Computed values

PBEsol gives V3PN (Cmcm) a volume of 10.8 Å^3/atom.
r²SCAN gives In₁₁S₁₆ (R3̄m, rhombohedral) a volume of 23.9 Å^3/atom.
r²SCAN predicts that CuAl₄As₃TeSe (Imm2, orthorhombic) has a volume of 23.5 Å^3/atom.
HSE06 predicts that KSnSb (P63mc) has a volume of 36.9 Å^3/atom. Experiment gives it a volume of 35.89 Å³/atom (diffraction).
r²SCAN gives YThB₅ (Pc, monoclinic) a volume of 13.1 Å^3/atom.
HSE06+D3 gives PtSn3Se2S6 (P-3m1) a volume of 21.1 Å^3/atom.
r2SCAN+rVV10 gives Cu₅GaTe₄ (I4̄2m, tetragonal) a volume of 22.2 Å^3/atom.
r2SCAN+rVV10 gives TlScSe₂ (P6₃/mmc, hexagonal) a volume of 25.6 Å^3/atom.
r²SCAN predicts that PrCu2Al3 (P6/mmm) has a volume of 17.2 Å^3/atom.
r2SCAN+rVV10 gives Y₃InTe₂ (Immm, orthorhombic) a volume of 29.4 Å^3/atom.
r²SCAN gives Fe₇Ga (I4/mmm, tetragonal) a volume of 11.8 Å^3/atom.
r²SCAN gives Ta₂NiAl₃ (R3̄m, rhombohedral) a volume of 14.6 Å^3/atom.
r²SCAN predicts that Ta₅Au (P4/mmm, tetragonal) has a volume of 17.9 Å^3/atom.
vdW-DF3-opt2 gives Ba₂Al (C2/m, monoclinic) a volume of 45.1 Å^3/atom.
r2SCAN+rVV10 gives skippenite (Bi₂TeSe₂) (R3̄m, rhombohedral) a volume of 30.9 Å^3/atom. Experimentally, it has a volume of 29.43 Å³/atom (diffraction).
r²SCAN predicts that Li₂Cu₉NiGa₄S₁₆ (P4̄2m, tetragonal) has a volume of 18.2 Å^3/atom.
r²SCAN gives α-ZrSi (Pnma) a volume of 17.7 Å^3/atom. Measurements on ZrSi (Pnma) find a volume of 17.41 Å³/atom (diffraction).
r²SCAN predicts that ordered Mg₀.₂Zn₀.₈O (I4̄, tetragonal) has a volume of 11.8 Å^3/atom.
r²SCAN predicts that Rh3Ga7 (Im-3m) has a volume of 16.5 Å^3/atom.
r2SCAN+rVV10 predicts that CaGe5(P2Se6)3 (Pc) has a volume of 25.0 Å^3/atom.
r²SCAN predicts that Sc2In2Te3Se (R3m) has a volume of 29.5 Å^3/atom.
r2SCANh gives ordered In₀.₄Al₀.₆As (I4̄m2, tetragonal) a volume of 24.8 Å^3/atom.
r²SCAN predicts that ordered BeTe₀.₂₅Se₀.₇₅ (P4̄3m, cubic) has a volume of 18.5 Å^3/atom.
r2SCAN+U predicts that RbFeO2 (P41212) has a volume of 17.3 Å^3/atom. In experiments on RbFeO2 (Pbca), the volume is 16.86 Å³/atom (298 K, diffraction).